DFT results

compound & space group & case & observed & method & remark & calculated lowest direct band-gap energy E$_{dir}$ [eV] \\
\hline
As$_{3}$B$_{2}$Ga(100) slab & Imm2, no. 44 & 7.2-Å-thick slab & - & PBE0@PBE & - & 1.882 \\
Ruddlesden-Popper Ba2PbO4 & I4/mmm & (001) surface, 19.9 Å film & - & HSE06@PBE & - & 2.877 \\
Ge4SSeTe2 & Pm, monoclinic & free-standing 2D crystal, thickness 1 layer & - & HSE06@PBE & - & 0.904 \\
ordered Sn$_{0.5}$Si$_{0.5}$O$_{2}$(100) slab & P-42$_{1}$m, no. 113 & 4.5-Å-thick slab & - & r²SCAN+rVV10 & - & 3.256 \\
wurtzite aluminium antimonide(10-10) slab & - & 3.8-Å-thick slab & bulk AlSb (zincblende, F-43m): smallest direct gap = 2.3 eV (295 K, critical point E0, electroreflectance) & PBE0@PBE & - & 3.470 \\
10H-plumbous iodide & P3m1, no. 156 & nanosheet, layer number N = 1 & PbI2 (R-3m): band gap = 2.8 eV (film, 2 layers, scanning tunnelling spectroscopy) & PBE0@PBE & - & 4.343 \\
AsGa$_{4}$P$_{2}$Sb(11-20) slab & R3m, no. 160 & 10.2-Å-thick slab & - & PBE0 & - & 2.096 \\
Cd2SSe & P3m1 & (11-20) surface, 4.3 Å film & - & DFT (PBE) & - & 2.208 \\
Rb2O & R-3m & (10-11) surface, 10.9 Å film & - & HSE06@PBE & - & 1.647 \\
rhombohedral Bi2Se3 & R-3m & sheet, 2 layers & Bi2Se3 (tetradymite-type layered, R-3m): optical gap = 0.52 eV (few layers, film, 6 layers, optical absorption) & HSE06@PBE & - & 1.001 \\
InNaTe$_{2}$(101) slab & I4/mcm, no. 140 & 10.8-Å-thick slab & - & PBE0@PBE & - & 2.474 \\
Ge2Sb2S5 & P-3m1 & sheet, 1 layer & - & HSE06@PBE & - & 1.010 \\
HfSb$_{2}$Zn & R3m, no. 160 & - & - & DFT (PBE) & - & 1.086 \\
PbSSnTe(11-20) slab & R3m, no. 160 & 8.6-Å-thick slab & - & r²SCAN+rVV10 & - & 1.117 \\
C$_{2}$SiTi(10-10) slab & P6$_{3}$mc, no. 186 & 14.0-Å-thick slab & - & DFT (PBEsol) & - & 0.512 \\
CuPt-ordered In$_{0.5}$Ga$_{0.5}$P & - & - & band gap = 1.85 eV (CuPt-ordered, 298 K, ordered alloy, smallest gap observed) & DFT (PBEsol) & - & 0.435 \\
Ga3Al2P4As & Cm & (010) surface, 7.8 Å film & - & HSE06@PBE & - & 2.238 \\
scheelite-type lead molybdenum oxide(001) slab & - & 12.0-Å-thick slab & - & HSE06@PBE & - & 3.921 \\
scheelite-type yttrium orthoarsenate(001) slab & - & 8.4-Å-thick slab & - & HSE06@PBE & - & 5.824 \\
InGaNSb & P3m1 & (11-20) surface, 7.7 Å film & - & DFT (PBEsol) & - & 0.336 \\
ZnSiN$_{2}$ (zinc silicon nitride) & R-3m, no. 166 & (11-20) facet, 8.5-Å-thick slab & - & HSE06@PBE & - & 2.476 \\
beta-trigermanium tetranitride(0001) slab & - & 4.7-Å-thick slab & - & PBE0@PBE & - & 2.002 \\
hexagonal lutetium sesquioxide(0001) slab & - & 11.5-Å-thick slab & bulk Lu2O3 (Ia-3): band gap = 5.5 eV (optical edge) & PBE+D3(BJ) & - & 3.790 \\
ClGePSn(11-20) slab & R3m, no. 160 & 7.8-Å-thick slab & - & DFT (PBEsol) & - & 0.536 \\
GeSb2Se2Te2 & R3m & - & - & LDA+SOC & doubtful: the gap is so narrow that the bands may be crossed or inverted & 0.115 \\
Mg$_{2}$S$_{3}$Zn & P-3m1, no. 164 & - & - & HSE06@PBE & - & 3.284 \\
wurtzite gallium monophosphide(10-10) slab & P6$_{3}$mc, no. 186 & 13.3-Å-thick slab & GaP (P63mc): band gap = 2.19 eV (nanostructure, film, 10 K, photoluminescence excitation) & HSE06@PBE & - & 2.229 \\
AgAlCl$_{4}$ (silver tetrachloroaluminate) & C2/m, no. 12 & - & - & DFT-LDA & - & 2.887 \\
chalcopyrite copper indium selenide(110) slab & - & 8.2-Å-thick slab & bulk CuInSe2 (chalcopyrite, I-42d): band gap = 1.04 eV (single crystal, 300 K, spectroscopic ellipsometry) & r2SCAN meta-GGA & - & 0.908 \\
alpha-GeSe & Pnma & sheet, 2 layers & GeSe (Pnma): smallest direct gap = 1.52 eV (nanostructure, 4 layers, diffuse reflectance) & HSE06 hybrid DFT & - & 1.429 \\
LiGaS$_{2}$ (lithium gallium disulfide) & R3m, no. 160 & (11-20) facet, 3.6-Å-thick slab & LiGaS2 (Pna21): optical gap = 4.02 eV (at 80 K, from a Tauc plot of absorption, on a single crystal) & HSE06@PBE & - & 4.308 \\
Pb2SeTe & R-3m & - & PbSe0.5Te0.5 (alloy, Fm-3m): band gap = 0.3 eV (300 K, optical gap) & HSEsol & - & 1.000 \\